[r2SCAN] Sc5C2Br9 (space group P-1): net magnetic moment = 0.00 μB per atom
[r2SCAN] Sc2MgC (scandium magnesium carbide) (space group R-3m), no spin: formation energy = -0.44 eV per atom
[r2SCAN] Li-Eu-In compound Li4EuIn (space group F-43m): volume = 21.6 Å³ per atom
[r2SCAN+rVV10] LiNbO3-type ZnGeO3 (space group R3c): shear modulus = 118 GPa, Young's modulus = 302 GPa
[HSE06] Mo2Si (molybdenum silicide) (space group I4/mcm): theoretical band gap = 0.00 eV
[rev-vdW-DF2] NbMoS4 (niobium molybdenum sulfide) (space group Pm): formation energy = -1.04 eV per atom
[r2SCAN] NaCeFe4As4 (space group Cmmm): bulk modulus = 62 GPa
[r2SCAN] CuVO3 (copper vanadium oxide) (space group R3c): shear modulus = 42 GPa, Young's modulus = 115 GPa
[the study of a defect (r2SCAN, against HSE06's band edges)] ordered In1.5Ga0.5O3 (space group Ia-3), interstitial Li atom: defect's formation energy in mid-gap, under the growth that favours it = 0.02 eV, interstitial's formation energy in mid-gap, from its element = -2.42 eV
[r2SCAN] Zn7RuO2(O2)7 (space group P1): volume = 9.8 Å³ per atom
[r2SCAN] Mn-Ni-Al compound MnNi6Al (space group P4/mmm): net magnetic moment = 0.81 μB per atom [lab value: MnNi6Al (alloy, Pm-3m): saturation moment per atom = 0.4662 μB (vibrating sample magnetometer down to 4.2 K)]
[r2SCAN] HfSiO4 (space group I41/amd): depth of the self-trapped electron's level = 1.33 eV, electron self-trapping energy = 0.55 eV
[r2SCAN, from the Fermi surface] Ta-Rh-Al compound TaRhAl (space group Pnma): mean plasma frequency = 2.94 eV
[r2SCAN] DyNiSi2 (space group Cmcm), (111) surface, no spin: work function = 4.23 eV
[r2SCAN] Li-Y-Cu compound Li3YCu8 (space group R3m): density = 6.05 g/cm³, energy above competing phases = 15 meV/atom, cohesive energy = 3.43 eV/atom, states at Fermi level = 0.39 per eV per atom
[HSE06] Na2AsS3 (space group P21/c): volume = 26.3 Å³ per atom
[r2SCAN+rVV10] CsAg2InS3 (space group P21/c): bulk modulus = 39 GPa
[r2SCAN] C15 CaIr2: shear modulus = 73 GPa, Young's modulus = 193 GPa
[r2SCAN] Zr2Si (space group P-62m), (10-11) surface: surface energy = 2.08 J/m²
[r2SCAN] Hf3TaAl2C2 (hafnium tantalum aluminum carbide) (space group P3m1), (10-11)-oriented surface: surface energy = 2.24 J/m²
[HSE06] double perovskite Ba2ScNbO6 (space group Fm-3m): theoretical least direct gap = 4.24 eV
[r2SCAN] La3AgSiS7 (space group P63): shear modulus = 34 GPa, Young's modulus = 87 GPa
[r2SCAN] Gd3BiO3 (gadolinium bismuth oxide) (space group C2/m), (100)-oriented surface: work function = 2.26 eV
[r2SCAN+D4] Sb2AsTe2 (space group C2/m): shear modulus = 12 GPa, Young's modulus = 32 GPa
[r2SCAN] Cd8Zn3RuTe12 (cadmium zinc ruthenium telluride) (space group P1): volume = 32.7 Å³ per atom
[r2SCAN] AuTa11N12 (gold tantalum nitride) (space group R32): shear modulus = 205 GPa, Young's modulus = 510 GPa
[r2SCAN] wolframite-type InVO4: depth of the self-trapped electron's level = 0.50 eV, electron self-trapping energy = 0.14 eV, self-trapping energy of an electron on a metal or metalloid = 0.14 eV
[HSE06 with spin-orbit coupling where it matters, at 300 K] ZnO (zinc oxide): density-of-states mass of the electrons in HSE06 = 0.25 mₑ
[r2SCAN] Zr3MoN6 (space group Cmc21): volume = 12.4 Å³ per atom
[r2SCAN] RbB3O5 (space group P212121): shear modulus = 19 GPa, Young's modulus = 45 GPa
[r2SCAN+rVV10] Ag3ZrTe4 (space group P-43m), (311) surface: surface energy = 0.50 J/m²
[r2SCAN] UFe4Al8 (space group I4/mmm): volume = 14.7 Å³ per atom